Calculated properties

[PET-OMAD-S (machine-learned potential)] cubic W-Ni compound WNi3 in #223: lowest zone-centre optic mode frequency (negative when imaginary) = 88.73 cm⁻¹
[MS-PBEl] Ba2TlIO6 in R-3: electron effective mass = 0.64 m_0
[rev-vdW-DF2] tetragonal Ti-W-Zn compound Ti5WZn2 in #139: V/N = 15.8 Å^3/atom
[PET-OMat-S (machine-learned potential)] tetragonal strontium sulfide SrS3 in #113: lowest zone-centre optic mode frequency (negative when imaginary) = 71.71 cm⁻¹
[PBEsol] trigonal calcium indium germanide CaInGe in #156 (remark: doubtful: differences from other cells or methods may come from unequal k-meshes, smearings or other settings): ρ(300 K) = 57.0 micro-ohm cm
[HSE06] monoclinic Ba3SrAsSe2I in #6: mean nearest-neighbour (NN) distance of barium for a coordination number of 6 = 3.369 Å, mean nearest-neighbour (NN) distance of strontium for a coordination number of 6 = 3.289 Å
[PBEsol] hcp Au: V/N = 17.0 Å^3/atom [measured: volume = 17.77 Å³/atom (diffraction)]
[SevenNet-0 (machine-learned potential)] rhombohedral ordered Ga0.25Al0.75P0.5Sb0.5 in #160: formation energy per atom = -0.30 eV atom⁻¹
[PBEsol] tetragonal Ca-Ti-Pt compound CaTi2Pt2 in #139, using the CaZr2Pt2 cell parameters: lowest zone-centre optic mode frequency (negative when imaginary) = 92.88 cm⁻¹
[r2SCAN] orthorhombic ordered YSc0.5Ga0.5N2 in #47: electron effective mass = 0.23 m_0
[r2SCAN] orthorhombic WP2, +2% (100) biaxial strain: maximum distance from P to its first-shell neighbors = 2.187 Å, perpendicular strain ε_⊥ along the (100) normal = -1.146 %
[LDA] rhombohedral zinc telluride ZnTe in #160: V/N = 27.4 Å^3/atom [measured: ZnTe (F-43m): volume = 28.22 Å³/atom (diffraction)]
[r2SCAN] orthorhombic ordered Ga0.75Al0.25P0.5Sb0.5 in #25 (remark: doubtful): electron effective mass = 0.17 m_0
[HSEsol] orthorhombic ordered Mn2Ga0.5Al0.5 in #65: V/N = 11.0 Å^3/atom
[LDA] CuHg2BS4 in I-4: electron effective mass = 0.08 m_0
[r2SCAN] rhombohedral ordered Sn0.5Ge0.5Se0.5Te0.5 in #160, +1.5% (0001) biaxial strain: V/N = 28.5 Å^3/atom